When Bi2CrRhO6 (space group R3) (wavelength: 193) is calculated with HSE06, the HSE06 refractive index at 193 nm is 2.82 and the Δn at 193 nm (HSE06 bands) is 0.034.
We ran Boltzmann equation in r²SCAN on Zn$_{2}$CoO$_{3}$ (space group Imm2) (temperature: 300) and found that its average phonon linewidth-to-frequency ratio at 300 K from the Boltzmann transport equation with r2SCAN is 0.60 % and its relative coherence contribution to the lattice thermal conductivity at 300 K (BTE, r2SCAN) is 1.00 %.
When ZnBeSe$_{2}$ (space group I-42d) (temperature: 300, grain: 20) is calculated with r²SCAN+rVV10, the c-axis lattice thermal conductivity at 300 K from the Boltzmann transport equation with r2SCAN is 18.18 W m⁻¹ K⁻¹.
When orthorhombic germanium monosulfide is calculated with HSE06 with spin-orbit coupling where it matters, averaged at 300 K, the avg. m$_{h}$* at the HSE06 level is 0.99 m_0. Measurements on it find a hole mass of 1.59 m_e (orthorhombic layered, along b, 77 K, ARPES).
When Na$_{9}$Sr(CN$_{2}$)$_{5}$(N$_{3}$) (space group P4/mmm) is calculated with r2SCAN, the ΔH$_{f}$ is -0.57 eV atom⁻¹.
When the (001) Zr$_{2}$BeSi$_{2}$As$_{2}$ surface (space group P-4m2) is calculated with PBEsol, the E$_{surf}$ is 1.39 J/m².
We ran r2SCAN on gadolinium hafnate (space group Fd-3m) and found that its density ρ is 8.90 g cm⁻³, its decomposition energy ΔE$_{d}$ (compound minus competing phases) is -1 meV/atom and its E$_{coh}$ is 7.49 eV atom⁻¹.
When Al3VO7 (space group R3m) (temperature: 300) is calculated with Boltzmann equation in the hybrid HSE06, the average κ$_{L}$ at 300 K (HSE06, BTE) is 9.55 W m⁻¹ K⁻¹, the HSE06 Boltzmann-transport lattice thermal conductivity κ$_{l}$ along the poorest-conducting direction at 300 K is 9.51 W m⁻¹ K⁻¹, the κ$_{L}$,max/κ$_{L}$,min at 300 K (HSE06, BTE) is 1.01, the mean ratio of phonon linewidth to phonon frequency at 300 K from the Boltzmann equation with HSE06 force constants is 2.02 % and the wave-like tunneling fraction of κ$_{L}$ at 300 K from the Boltzmann transport equation with HSE06 is 5.74 %.
We ran r²SCAN+rVV10 on La$_{3}$Mg$_{2}$P$_{2}$S$_{2}$ (space group R-3m) and found that its spectral width of the transparent region above the lowest plasmon frequency is 0.00 eV, its width of the spectral range with hyperbolic behavior is 0.39 eV, its CIE 1976 a,b chroma is 17, its CIELAB lightness is 43, its a* value is 4 and its color coordinate b* is -17.
When molybdenum(VI) oxide (space group P2$_{1}$2$_{1}$2$_{1}$) is calculated with HSE06, the calculated VBM–CBM gap is 2.97 eV. Measurements on MoO3 (orthorhombic, Pnma) find a band gap of 3.03 eV (powder, UV-vis diffuse reflectance).
When CuBe2 (space group Fd-3m) (spin-orbit: if heavy) is calculated with r2SCAN, the electrical resistivity due to phonon scattering at 300 K in the direction of highest conductivity (r²SCAN plus any spin-orbit coupling correction) is 4.78 uOhm cm, the r2SCAN electrical resistivity anisotropy ratio (max/min, including any SOC correction) is 1.00, the phonon contribution to the resistivity at 77 K from Ziman's formula with the r2SCAN functional and any spin-orbit coupling (SOC) correction is 0.32 uOhm cm, the r2SCAN phonon-limited temperature coefficient of resistivity α at 300 K with any correction for spin-orbit coupling is 0.484 % per K, the electron transport relaxation time τ$_{tr}$ at 300 K (Drude model, r2SCAN, incl. any SOC correction) is 29.5 fs and the unscreened plasma frequency (r2SCAN, spin-orbit corrected where applicable) is 5.89 eV.
We ran TASK on ScAlCO (space group P-3m1) and found that its calculated E$_{g}$^dir − E$_{g}$ (TASK) is 0.78 eV.
When CaGaB$_{2}$O$_{5}$(OH) (space group Pna2$_{1}$) is calculated with r2SCAN, the net spin moment is 0.00 Bohr magnetons per atom.
When Na$_{2}$TaWO$_{6}$ (space group R32) is calculated with r2SCAN, the net spin moment is 0.00 Bohr magnetons per atom.
When Tl$_{2}$VO$_{4}$ (space group P-3m1) is calculated with r²SCAN+U, the volume per atom is 16.6 Å³/atom.
We ran r²SCAN, from the optical spectrum on BaNiH$_{3}$ (space group Pm-3m) and found that its Drude plasma energy ħω_p is 3.40 eV.